{"compound": "CF5NS2", "space_group": "#2", "system": "+2% isotropic strain within the (100) plane", "lab value": "unstrained CF5NS2 (P-1): volume = 15.72 Å³/atom (diffraction)", "method": "rev-vdW-DF2", "volume [Å³/atom]": 15.7}
{"compound": "Zn7S5SeTe", "space_group": "#160", "method": "PBEsol", "volume [Å³/atom]": 20.8}
{"compound": "Zn2Cd3SeTe4", "space_group": "#8", "method": "PET-MAD-S 1.6 (machine-learned potential)", "volume [Å³/atom]": 31.1}
{"compound": "NiAs-type BaO", "space_group": "#194", "system": "at a pressure of 8 GPa", "method": "LDA", "volume [Å³/atom]": 17.8}
{"compound": "Zr2Ir3CuSi4 (zirconium iridium copper silicide)", "space_group": "#115", "system": "+2% isotropic strain within the (001) plane", "method": "optPBE-vdW", "volume [Å³/atom]": 16.2}
{"compound": "C22H18O2", "space_group": "P-1", "system": "at 1 GPa", "lab value": "C22H18O2 (P-1) at ambient pressure: volume = 9.35 Å³/atom (100 K, diffraction)", "method": "rVV10", "volume [Å³/atom]": 8.5}
{"compound": "CdZr3Se (cadmium zirconium selenide)", "space_group": "#63", "method": "HSE06", "volume [Å³/atom]": 22.2}
{"compound": "Mg2ScSbO6", "space_group": "#146", "method": "r2SCAN", "volume [Å³/atom]": 11.0}
{"compound": "CaMgCu2Sb2", "space_group": "P-3m1", "method": "LDA", "volume [Å³/atom]": 19.7}
{"compound": "CrAg3Te4 (chromium silver telluride)", "space_group": "#46", "method": "PET-OMat-S (machine-learned potential)", "volume [Å³/atom]": 28.3}
{"compound": "intermetallic W2CoAg", "space_group": "#25", "system": "at a pressure of 4 GPa", "method": "PBEsol", "volume [Å³/atom]": 14.1}
{"compound": "ordered Y2Si2.5Ge0.5", "space_group": "#12", "system": "uniaxial [001] strain of -0.5%", "method": "PBEsol", "volume [Å³/atom]": 19.5}
{"compound": "Mg2Cu", "space_group": "Fm-3m", "lab value": "Mg2Cu (Fddd): volume = 18.22 Å³/atom (diffraction)", "method": "CHGNet 0.3.0 (machine-learned potential)", "volume [Å³/atom]": 20.2}
{"compound": "CuCd2InSe4 (copper cadmium indium selenide)", "space_group": "#8", "method": "SOGGA", "volume [Å³/atom]": 25.8}
{"compound": "intermetallic Re5Ni", "space_group": "#123", "method": "PET-OMat-S (machine-learned potential)", "volume [Å³/atom]": 14.4}
{"compound": "intermetallic Sc2Fe2Zn", "space_group": "#71", "method": "PET-OMat-S (machine-learned potential)", "volume [Å³/atom]": 16.0}
{"compound": "Na2TeF6", "space_group": "P312", "method": "PET-MAD-S 1.6+D3(BJ) (machine-learned potential)", "volume [Å³/atom]": 14.7}
{"compound": "intermetallic CoCd2", "space_group": "#70", "method": "r2SCAN", "volume [Å³/atom]": 17.9}
{"compound": "intermetallic CaTiIrAl", "space_group": "#93", "method": "r2SCAN", "volume [Å³/atom]": 17.1}
{"compound": "Si4CSn2Ge", "space_group": "#1", "system": "Cm site ordering, fraction of unlike pairs = 67%", "method": "r2SCAN", "volume [Å³/atom]": 20.8}
{"compound": "Zr2VS4Se2", "space_group": "#156", "system": "at a pressure of 4 GPa", "method": "r²SCAN+D3(BJ)", "volume [Å³/atom]": 20.5}
{"compound": "KYO2 (potassium yttrium oxide)", "space_group": "#194", "system": "at a pressure of 10 GPa", "method": "PBEsol", "volume [Å³/atom]": 14.3}
{"compound": "C8H26Al2N4", "space_group": "#2", "method": "rVV10", "volume [Å³/atom]": 8.2}
{"compound": "In4HgTe3", "space_group": "P2/c", "method": "PBEsol", "volume [Å³/atom]": 28.9}
{"compound": "Ba2Ag2ZnO2S2", "space_group": "#139", "method": "r2SCAN", "volume [Å³/atom]": 19.0}
{"compound": "NaScRuH6 (sodium scandium ruthenium hydride)", "space_group": "#216", "method": "PBEsol", "volume [Å³/atom]": 8.3}
{"compound": "In4AlP4Sb", "space_group": "#44", "system": "+3% isotropic strain within the (001) plane", "method": "PET-MAD-S 1.6 (machine-learned potential)", "volume [Å³/atom]": 26.9}
{"compound": "Ru3Co2Al5", "space_group": "R-3m", "system": "at 12 GPa", "method": "r2SCAN", "volume [Å³/atom]": 11.9}
{"compound": "Ta4V6GaSi", "space_group": "P-3m1", "method": "PET-OMat-S (machine-learned potential)", "volume [Å³/atom]": 15.0}
{"compound": "intermetallic Mg4LaGa3", "space_group": "#123", "method": "MS1", "volume [Å³/atom]": 22.8}
{"compound": "C36H30N4", "space_group": "P-1", "system": "at 2 GPa", "lab value": "C36H30N4 (P-1) at ambient pressure: volume = 10.29 Å³/atom (296 K, diffraction)", "method": "rVV10", "volume [Å³/atom]": 8.5}
{"compound": "C5BCl2MnO5", "space_group": "#43", "system": "at a pressure of 1 GPa", "lab value": "C5BCl2MnO5 (Fdd2) at ambient pressure: volume = 17.30 Å³/atom (173 K, diffraction)", "method": "rVV10", "volume [Å³/atom]": 15.5}